At the rev-vdW-DF2 level, arsenic sulfoiodide (Pnma) shows a volume of 27.1 Å³/atom. According to optB88-vdW, HfZr<sub>2</sub>MoC<sub>2</sub>N<sub>2</sub> (Cm) (periodic 1/1 multilayer) has a volume of 12.5 Å³/atom. At the r2SCAN+D3(BJ) level, orthorhombic silicon diselenide (Ibam) shows a volume of 28.0 Å³/atom. Measurements on it find a volume of 28.25 Å³/atom (diffraction). According to DFT (PBEsol), copper has a volume of 11.3 Å³/atom. Experimentally, Cu (Fm-3m) has a volume of 11.81 Å³/atom (diffraction). According to DFT (PBEsol), In<sub>2</sub>NAs (P3m1) has a volume of 21.3 Å³/atom. According to PET-OMat-S (machine-learned potential), CdZnSeTe (R3m) has a volume of 29.7 Å³/atom. At the PET-OMat-S (machine-learned potential) level, ordered Sc<sub>0.5</sub>In<sub>0.5</sub>N (R-3m) shows a volume of 12.3 Å³/atom. According to SevenNet-l3i5 (machine-learned potential), MgZnPI (Pc) (periodic 2/2 multilayer) has a volume of 28.3 Å³/atom. At the PET-OMat-S (machine-learned potential) level, CoPd (R-3m) (1 + 1 superlattice) shows a volume of 13.4 Å³/atom. At the DFT (PBEsol) level, ordered Al<sub>0.5</sub>Ga<sub>0.5</sub>As (P3m1) (periodic 2/2 multilayer) shows a volume of 23.0 Å³/atom. According to PET-MAD-S 1.6 (machine-learned potential), TaNbS<sub>2</sub>F<sub>4</sub> (P4/mmm) (periodic 1/1 multilayer) has a volume of 19.4 Å³/atom. According to SevenNet-l3i5 (machine-learned potential), HfZrSiGeO<sub>8</sub> (I-4) (periodic 1/1 multilayer) has a volume of 10.4 Å³/atom. At the BLYP+D3 level, wurtzite zinc selenide (P6<sub>3</sub>mc) shows a volume of 23.4 Å³/atom. Experiment gives ZnSe (P63mc) a volume of 22.39 Å³/atom (diffraction). According to DFT (PBEsol), ordered MgTe<sub>0.5</sub>Se<sub>0.5</sub> (P4/mmm) (periodic 1/1 multilayer) has a volume of 23.5 Å³/atom. According to PET-MAD-S 1.6 (machine-learned potential), TaGeSi (Fdd2) has a volume of 15.1 Å³/atom. At the DFT (PBEsol) level, ordered Zr<sub>0.5</sub>Ti<sub>0.5</sub> (P-6m2) (periodic 3/3 multilayer) shows a volume of 19.5 Å³/atom. At the DFT (PBEsol) level, LaYBr<sub>3</sub>Cl<sub>3</sub> (P3) (periodic 2/2 multilayer) shows a volume of 26.7 Å³/atom. According to PET-OMat-S (machine-learned potential), Ag<sub>2</sub>Cu<sub>2</sub>NiPdSn<sub>2</sub> (Pm) (periodic 2/2 multilayer) has a volume of 16.1 Å³/atom. According to SevenNet-l3i5 (machine-learned potential), ordered Sn<sub>0.25</sub>Ge<sub>0.75</sub> (Pmn2<sub>1</sub>) has a volume of 26.7 Å³/atom. According to DFT (PBEsol), Cs2Ta2Se3S3 (P3m1) (1 + 1 superlattice) has a volume of 28.5 Å³/atom. At the DFT (PBEsol) level, SnPb3Te4 (R3m) shows a volume of 32.8 Å³/atom. According to DFT (PBE), WC-type TaC (P-6m2) has a volume of 11.6 Å³/atom. Experiment gives TaC (Fm-3m) a volume of 11.04 Å³/atom (diffraction). According to DFT (PBEsol), ordered Ge<sub>0.5</sub>Sn<sub>0.5</sub>O<sub>2</sub> (P2<sub>1</sub>/m) has a volume of 12.1 Å³/atom. According to PET-MAD-S 1.6 (machine-learned potential), Cd3HgSe2Te2 (P3m1) has a volume of 32.2 Å³/atom.